With r2SCAN+rVV10, we obtain for GaTaO4 (No. 30) a calculated band gap of 3.9 eV. Experimentally, GaTaO4 (P2/c) has a band gap of 4.61 eV (powder, diffuse reflectance).
Calculations on Na3InCl6 (No. 146) (at 2 GPa) with HSE06 hybrid DFT yield a calculated band gap of 5.3 eV.
Calculations on C4H8N2O2S (No. 2) with GW (G0W0 from r2SCAN) yield a calculated band gap of 5.0 eV.
With WC, we obtain for ordered Si4Sn0.5Ge2.5C (No. 42) (+2.25% shear strain between [100] and [010]) a calculated band gap of 0.0 eV.
With DFT (PBEsol), we obtain for a sheet of ScSbSe3 (+0.8% biaxial strain in its plane) a calculated band gap of 1.1 eV.
With r2SCAN+rVV10, we obtain for TiV5Mo2 (I4/mmm) a calculated band gap of 0.0 eV.
With SOGGA11, we obtain for YNiCuZn (R3m) (-2% uniaxial strain along [11-20]) a calculated band gap of 0.0 eV.
With r2SCAN meta-GGA, we obtain for Mg2Ga2Sn3 (No. 2) a calculated band gap of 0.0 eV.